We ran MACE-MPA-0 (machine-learned potential) on Ga1 In1 N3 Y1 (C2/m, no. 12) and found that its lowest zone-center optical phonon frequency (negative if imaginary) is -229.9 cm^-1.

When Nb1 Sb1 Te4 (Cmmm, no. 65) is calculated with PET-OMAD-S (machine-learned potential) (remark: without LO-TO splitting), the ω_max(Γ) is 188 cm^-1.

When CuPt-ordered Ga₀.₅Al₀.₅As is calculated with GFN1-xTB (tight binding) (remark: without LO-TO splitting), the ω_max(Γ) is 322 cm^-1.

We ran rev-vdW-DF2 on Fe1 S3 Se1 W1 (P3m1, no. 156) and found that its a-axis length is 3.223 Å, its c is 11.74 Å, its crystallographic density Dx is 6.523 g cm⁻³, its average nearest-neighbor distance is 2.371 Å, its shortest Fe–X distance (X in the first shell) is 2.272 Å and its first-shell Fe bond distance (max.) is 2.272 Å.

We ran PBE+D3(BJ) on Mo1 S4 Ta1 (P-6m2, no. 187) ((0001)-plane biaxial strain: +3.6%) and found that its a-axis length is 3.341 Å, its c is 11.90 Å, its crystallographic density Dx is 5.847 g cm⁻³, its average nearest-neighbor distance is 2.461 Å, its shortest Ta–X distance (X in the first shell) is 2.477 Å and its first-shell Ta bond distance (max.) is 2.477 Å.

When Al2 Nb1 (P6₄22, no. 181) (at p = 4.5 GPa) is calculated with DFT (PBE), the electronic density of states near the Fermi level (within about 0.2 eV) is 0.801 states/eV per atom.

We ran DFT (PBEsol) on C6 Hf2 Nb1 Ti3 (C2/m, no. 12) (remark: doubtful: it includes the strain energy of another functional's geometry) and found that its formation enthalpy is -0.89 eV per atom.

Measurements on ZrN (Fm-3m) find a shear modulus of 160 GPa, a Young's modulus of 510 GPa (fcc), a C11 of 471 GPa (295 K, neutron scattering) and a C12 of 88 GPa (rock salt). When cubic ZrN is calculated with PW91, the electronic density of states near the Fermi level (within about 0.2 eV) is 0.339 states/eV per atom, the average electron speed at the Fermi level is 10.06 10⁵ m/s, the polycrystalline shear modulus in the Voigt-Reuss-Hill approximation is 151.4 GPa, the aggregate Young's modulus Y (VRH) is 378.3 GPa, the elastic stiffness coefficient c11 is 534.9 GPa and the elastic stiffness coefficient c12 is 110.0 GPa.

We ran HSE06 hybrid DFT on O4 Si1 Ti1 (Cmmm, no. 65) (keeping the SiGeO₄ lattice) and found that its calculated lowest direct band-gap energy E_dir is 2.705 eV.

When In1 Lu1 O8 Ta2 (P2, no. 3) ((001)-plane biaxial strain: +1.5%) is calculated with rSCAN, the electron effective mass is 1.93 m_e.

When Ba-122 (BaFe₂As₂) is calculated with SCAN (remark: doubtful), the electronic density of states near the Fermi level (within about 0.2 eV) is 0.568 states/eV per atom.

When Al3 La2 O9 Y1 (P-3m1, no. 164) is calculated with vdW-DF-C09 (remark: doubtful: it includes the strain energy of another functional's geometry), the formation enthalpy is -3.57 eV per atom.

We ran rVV10 on ScGaAl2N4 (P-42m) and found that its harmonic average of the effective mass of holes over crystal directions is 2.386 m_e.

As measured, LiTaO3 (R3c) has a bulk modulus of 126.36 GPa (trigonal, 298 K, Hill average of measured adiabatic single-crystal elastic constants). We ran SevenNet-l3i5 (machine-learned potential) on LiNbO3-type LiTaO₃ and found that its bulk elastic modulus is 120 GPa.

We ran optB86b-vdW on Ni3 Pt1 Si4 Ti4 (Pm, no. 6) (remark: doubtful: it includes the strain energy of another functional's geometry) and found that its formation enthalpy is -0.88 eV per atom.

We ran DFT-LDA on Ga4 N1 P3 (P-43m, no. 215) and found that its formation enthalpy is -0.37 eV per atom.